Calculated properties

DFT-LDA gives the gamma-P3N5 (100) surface (Imm2, orthorhombic) (film 5.2 angstroms in thickness) a surface energy of 2.42 J m-2.
r2SCAN meta-GGA gives Te-site Cl (Cl_Te) in a sheet of HfTeS2 (12.5% Cl substitution) (remark: doubtful) a WF of 5.21 eV.
RPBE gives Ga substituting for Ge (site 2 of 2) in MgZnGe2O6 (R3) (25% Ga) a computed widest band gap in the vicinity of the Fermi level of 2.712 eV and a computed ε(lowest unoccupied) − ε(highest occupied) of 0.000 eV.
r²SCAN+D3(BJ) predicts that InGaSe2 (R3m, rhombohedral) has an electron band mass of 0.11 m₀.
DFT (PBE) predicts that a neutral Co-on-Cu antisite in Li4CuCoO4 (P2/m) (40-atom cell) (remark: doubtful) has a total magnetic moment per cell of 8.001 μB.
BKS (force field) gives the alpha-cristobalite SiO2 (100) surface (P4_12_12, tetragonal) (film 10.1 angstroms in thickness) a surface energy of 2.83 J m-2. In experiments on SiO2 (amorphous), the mean surface energy is 0.259 J/m² (296 K, surface enthalpy, dried precipitated silica gel, heat of solution calorimetry).
PBE+D3(BJ) gives a neutral Ti antisite on the Hf site (Ti_Hf) (site 1 of 4) in Hf4TiS2Se8 (P3m1, trigonal) (45-atom supercell, elemental reference states) a defect formation enthalpy ΔHf of 0.70 eV.
PBEsol+D3(BJ) predicts that a 2D sheet of Zn2NCl (R3m, rhombohedral) (1L) has a computed minimum vertical band gap of 0.484 eV. When bulk Zn2NCl (Pna21) is measured, the band gap is 3.21 eV.
DFT (PBEsol) gives the NaCl-type SrS (110) surface (film 12.8 angstroms in thickness) (remark: doubtful: it includes the strain energy of another functional's geometry) a surface energy of 0.88 J m-2.
PET-OMat-S (machine-learned potential) gives LiMg4B3N6 (Im-3m, cubic) a Hill-averaged Poisson ratio of 0.273, a polycrystalline longitudinal sound velocity of 8.115 km/s, a polycrystalline shear wave velocity of 4.538 km/s and a Debye temperature from elastic wave velocities of 684.5 K.
DFT-LDA predicts that the (110) surface of Ni3Zn2Ga (P4/mmm) (5.9 Å film) has a WF of 4.84 eV.
r²SCAN+D3(BJ) gives Sb-site Sn (Sn_Sb) in Mg6GaSb (Pmm2, orthorhombic) (1 out of 4) (remark: doubtful: it includes the strain energy of another functional's geometry) a ΔE_sub of 0.06 eV.
PBEsol+D3(BJ) predicts that a 2D sheet of 2H-SnS2 (1L) has a computed band gap Eg of 1.50 eV. Experimentally, SnS2 (P-3m1) has a band gap of 2.27 eV (monolayer).
DFT-LDA predicts that TiMoSSe3 (P3m1, trigonal) has a N(E) within ~0.4 eV of EF of 0.278 states/eV per atom.
PBE+D3(BJ) predicts that InAl2GaO6 (R3, rhombohedral) (remark: doubtful) has a mh* (harmonic average over directions) of 1.705 m₀.
r2SCAN meta-GGA predicts that Fe-site Ni (Ni_Fe) in skutterudite FeSb3 (1 out of 8) (remark: doubtful) has a N(E) within ~0.4 eV of EF of 0.397 states/eV per atom, a degree of spin polarisation around EF of -78.50 % and a total magnetic moment per cell of 5.984 μB.
PBE+D3(BJ) predicts that S-site Cl (Cl_S) (site 3 of 3) in TiS3 (P2_1/m, monoclinic) (16.7% Cl-doped, under +0.75% (001) epitaxial strain) has a unit-cell edge length a of 4.934 Å, a b-axis length of 3.400 Å, a c-axis lattice parameter of 8.623 Å, a mean separation between the doped site and its nearest neighbour (NN) of 2.432 Å and a relative change in volume per atom of -0.105 %.
DFT-LDA predicts that the IrPtSi2 (010) surface (P2_1/m, monoclinic) (film 3.5 angstroms in thickness) has a WF of 4.80 eV.
DFT (PBEsol) predicts that Zn5S4Te (Cm, monoclinic) has a unit-cell edge length a of 6.738 Å, a b-axis length of 3.890 Å and a c-axis lattice parameter of 16.07 Å.
PW91 gives Cd substituting for In in HgIn2 (I4/mmm) (25% Cd) a N(E) within ~0.4 eV of EF of 0.392 states/eV per atom.
DFT (PBE) predicts that the TaAs (110) surface (I4_1md, tetragonal) (film 3.6 angstroms in thickness) has a computed band gap Eg of 0.00 eV.
DFT (PBEsol) gives Se-site S (S_Se) in cubic CuSe2 (12.5% S substitution) a unit-cell edge length a of 6.010 Å, a doped-site bond distance d_avg, averaged over the 4 nearest neighbours of 2.389 Å and a relative change in volume per atom of -1.911 %.
r2SCAN meta-GGA predicts that the NaSn2As2 (11-20) surface (R-3m, rhombohedral) (film 8.1 angstroms in thickness) has a WF of 4.61 eV.
r2SCAN meta-GGA predicts that Cs substituting for Ac in Ac (Fm-3m) (3.7% Cs) has a unit-cell edge length a of 5.725 Å, a doped-site bond distance d_avg, averaged over the 12 nearest neighbours of 4.149 Å and a relative change in volume per atom of 1.660 %.
DFT (PBE) gives the Ti3Co2NiSi3 (110) surface (Amm2, orthorhombic) (film 5.2 angstroms in thickness) an average nearest-neighbour interatomic distance of 2.316 Å, an extent of the slab's atomic coordinates along the surface normal of 4.558 Å and a shortest interatomic distance of 2.212 Å.
DFT (PBE) gives the (11-20) surface of TiNbCN (R3m) (4.6 Å film) an average nearest-neighbour interatomic distance of 2.090 Å, an extent of the slab's atomic coordinates along the surface normal of 3.186 Å and a shortest interatomic distance of 2.034 Å.
r²SCAN0 predicts that H substituting for O (site 3 of 3) in Ba3Ti2O7 (Fmm2) (1 in 14) (remark: doubtful) has a computed widest band gap in the vicinity of the Fermi level of 3.409 eV, a total magnetic moment per cell of 0.000 μB and a maximum spin magnetic moment on a single atom of 0.000 μB.
PW91 predicts that TiNbSi4 (Amm2, orthorhombic) has a N(E) within ~0.4 eV of EF of 0.410 states/eV per atom.
DFT (PBEsol) predicts that the Y2In (10-10) surface (P6_3/mmc, hexagonal) (film 13.8 angstroms in thickness) has a N(E) within ~0.2 eV of EF of 1.020 states/eV per atom.
DFT (PBE) predicts that TiHfCN (R3m) (remark: doubtful: it includes the strain energy of another functional's geometry) has a formation energy from the elements of -1.46 eV/atom.
DFT-LDA gives the neutral W self-interstitial (W_i) in W4S7Se (Cm, monoclinic) (24-atom supercell) a total magnetic moment per cell of 0.009 μB and a maximum spin magnetic moment on a single atom of 0.001 μB.
DFT-LDA gives S substituting for N (next to 3 Mo and 3 Ti) in TiMo3N4 (P-3m1) (25% S) a unit-cell edge length a of 2.884 Å, a c-axis lattice parameter of 11.74 Å, a doped-site bond distance d_avg, averaged over the 6 nearest neighbours of 2.406 Å and a relative change in volume per atom of 10.29 %.